Task: estimate the DFT-PBEsol result for HfC in R3m (+2.4% biaxial strain in the (11-20) plane).
Answer: theoretical bandgap 0.32 eV

Q: What does GW (G₀W₀@PBEsol) give for Mo3 S8 W1 in #187?
A: The theoretical bandgap is 1.27 eV.

Task: estimate the DFT-PBE result for Hf1 Nb1 O6 Pb1 Sr1 in #216.
Answer: theoretical bandgap 0.00 eV

Q: What does hybrid DFT (HSE06) give for N4 Ti3 Zr1 in #221?
A: The theoretical bandgap is 0.00 eV.

Task: estimate the WC result for C4 Ta3 W1 in #166.
Answer: theoretical bandgap 0.00 eV

Task: estimate the DFT-PBE result for half-Heusler DyPtBi ((001) plane strained biaxially by +1%).
Answer: theoretical bandgap 0.00 eV

Task: estimate the DFT (r2SCAN) result for breithauptite (nickel antimonide) ((0001) plane strained biaxially by +1%).
Answer: theoretical bandgap 0.00 eV

Task: estimate the PBE0@PBE result for Au1 Na5 O2 S1 in #123 ((001) plane strained biaxially by -0.8%).
Answer: theoretical bandgap 4.10 eV

Task: estimate the rev-vdW-DF2 result for NbMoSe4 in P-6m2 (at 6 GPa).
Answer: theoretical bandgap 0.00 eV

Task: estimate the DFT-PBE result for Cd1 Te2 Zn1 in #160 ((0001) plane strained biaxially by -4.5%).
Answer: theoretical bandgap 0.68 eV

Q: What does hybrid DFT (HSE06) give for Al2 Ga1 In1 O6 in #164?
A: The theoretical bandgap is 4.41 eV.

Q: What does hybrid DFT (HSE06) give for C6 Si1 Ti5 in #157 (keeping the Sn₅SiC₆ lattice)?
A: The theoretical bandgap is 1.79 eV.

Experiment gives Cl1 N1 Zn2 (Pna21) a band gap of 3.21 eV.
Q: What does hybrid DFT (HSE06) give for Cl1 N1 Zn2 in #156?
A: The theoretical bandgap is 1.11 eV.

Task: estimate the DFT (r2SCAN) result for N3 Nb2 Ta1 in #31 ((001) plane strained biaxially by +0.8%).
Answer: theoretical bandgap 0.00 eV

Task: estimate the RPBE result for zinc-blende TiC in F-43m.
Answer: theoretical bandgap 0.45 eV

Q: What does HSE06@PBE give for Cd2 S1 Te2 Zn1 in #44 (ε_biax = +2% in the (001) plane, all other strains zero)?
A: The theoretical bandgap is 1.44 eV.